CaFe2O4-type SrY2O4; AMSET without the carriers' screening of phonons (r2SCAN's bands fitted to HSE06's, with spin-orbit coupling); AMSET-calculated electron mobility μe at 900 K: 3 cm²/Vs; AMSET power factor at 900 K and optimal electron doping: 2.1 μW/(cm K²); Seebeck coefficient calculated with AMSET at 900 K and an electron concentration of 10¹⁹ cm⁻³: -392 μV K⁻¹; maximum n-type thermoelectric figure of merit at 900 K for an assumed κL: 0.16; electron drift mobility along the second-best axis at T = 900 K from AMSET: 3 cm²/Vs; intrinsic electron–polar-phonon scattering rate at 900 K: 761.0 per ps
LuCo3Be2 (No. 191); DFT (PBEsol); bulk modulus K: 157 GPa
TaAl(100) surface (No. 123); r2SCAN meta-GGA; work function: 3.77 eV
beta-MgMoO4; harmonic phonons in HSE06 (as a correction to r2SCAN's); average vibrational frequency calculated with the HSE06 hybrid functional: 403 1/cm; E_ZPE from HSE06 phonons: 74.9 meV atom⁻¹; wavenumber of the softest cell-doubling phonon with the HSE06 hybrid functional (negative when imaginary): 49 1/cm; upper limit of the phonon spectrum calculated with HSE06: 1053 1/cm; per-axis RMS thermal displacement of O atoms at 0 K from HSE06: 0.0636 Å; ⟨F⟩_O (HSE06): 284 N/m
Gd7Ni2Te2 (Imm2); r2SCAN meta-GGA; bulk modulus K: 58 GPa
Ca4Se3 (No. 166); r2SCAN+rVV10, from the Fermi surface; mean free-carrier plasma frequency ωpl: 1.06 eV
BaZrO3 (No. 140); r2SCAN meta-GGA; formation energy from the elements: -3.60 eV/atom; vs measured: BaZrO3 (Pm-3m): formation enthalpy = -1779.5 kJ/mol (298 K)
In6IrO12 (No. 148); HSE06 hybrid DFT; calculated direct band gap: 1.91 eV
MnSb2O4 (No. 135); r2SCAN+U; MFP above which phonons contribute half of κL at 300 K from the Boltzmann transport equation with r²SCAN+U: 18.2 nm; four-phonon contribution to the total scattering rate of heat-carrying phonons at 300 K (BTE, r2SCAN+U): 20.0 %; gain in phonon thermal conductivity at 300 K with a single isotope per element (r2SCAN with a Hubbard U): 0.72 %
TiNi7 (P4/mmm); r2SCAN meta-GGA; ρ_calc: 8.68 g/cm^3; energy above the lowest-energy combination of other phases: 51 meV atom⁻¹; E_coh per atom: 4.84 eV/atom; total density of states (TDOS) at EF: 1.20 per eV per atom
ZnGa2GeN4 (No. 121); r2SCAN meta-GGA; dh: 0.0 pC/N; maximum shear piezoelectric coefficient: 2.4 pC/N; largest squared coupling factor of the thickness-shear mode: 1.0 %
Hf3Co8Ga (No. 160); r2SCAN+DMFT at 600 K with a fixed double counting; relative change in resistivity for a tenfold reduction in the assumed scattering rate: 70 %
GdNiO2 (No. 12); r2SCAN+DMFT at 600 K with no U on the anions; E(α = 5 μm⁻¹) in DMFT (insulator): 3.1 eV; DMFT solar absorptance of an insulating film 200 nm thick: 17 %; DMFT-calculated linear absorption coefficient for 633 nm light: 1.8 per μm; DMFT reflectance at 633 nm: 15 %; calculated paramagnetic bandgap Eg in the dynamical mean-field theory optics calculation: 1.8 eV
cubic AlV2O4; r2SCAN meta-GGA; average volume per atom: 10.0 Å^3/atom; vs measured: volume = 9.82 Å³/atom (diffraction)
Ti3CN2 (No. 164); r2SCAN meta-GGA; bulk modulus K: 285 GPa
Ca2Co4Ge3P (No. 99); r2SCAN+rVV10, with independent particles; k (film, λ = 193 nm): 1.64; refractive index n of the film at 193 nm: 1.87
MgGaAlTe4 (I-4); r2SCAN+rVV10; a-axis lattice thermal conductivity at 300 K (r2SCAN, phonon BTE): 4.25 W m⁻¹ K⁻¹; lattice thermal conductivity along the b axis at 300 K (BTE, r2SCAN): 4.25 W m⁻¹ K⁻¹; κL,c(300 K) from DFT (r2SCAN) + phonon BTE: 5.71 W m⁻¹ K⁻¹; phonon MFP at 50% of cumulative κL at 300 K from the Boltzmann transport equation with r2SCAN: 82.5 nm; isotopically pure average lattice thermal conductivity at 300 K (r2SCAN, BTE): 4.85 W m⁻¹ K⁻¹; 4ph scattering rate Γ_4ph normalised by the total rate for heat-carrying modes at 300 K (BTE with r2SCAN force constants): 9.0 %
Fe2Co5Ge (No. 55); r2SCAN meta-GGA; net magnetic moment μ: 1.72 μB/atom
KNa2VO4 (No. 121); r2SCAN+rVV10; bulk modulus K: 50 GPa
AlB (No. 160); r2SCAN meta-GGA; average volume per atom: 11.1 Å^3/atom
Er2CuGe4O12(110) surface (No. 2); r2SCAN meta-GGA; surface energy: 0.85 J/m2
Mg2AlCr3S8 (R-3m); r2SCAN meta-GGA; ρ_calc: 3.07 g/cm^3; energy above the lowest-energy combination of other phases: 1 meV atom⁻¹; E_coh per atom: 4.22 eV/atom
delafossite CuGaO2; r2SCAN meta-GGA; ρ_calc: 6.30 g/cm^3; energy above the lowest-energy combination of other phases: -12 meV atom⁻¹; E_coh per atom: 4.61 eV/atom; vs measured: density = 6.034 g/cm³ (X-ray)
TiV2Mo3B4 (Amm2); r2SCAN meta-GGA; modulus of rigidity (G): 208 GPa; Young's modulus (Y): 502 GPa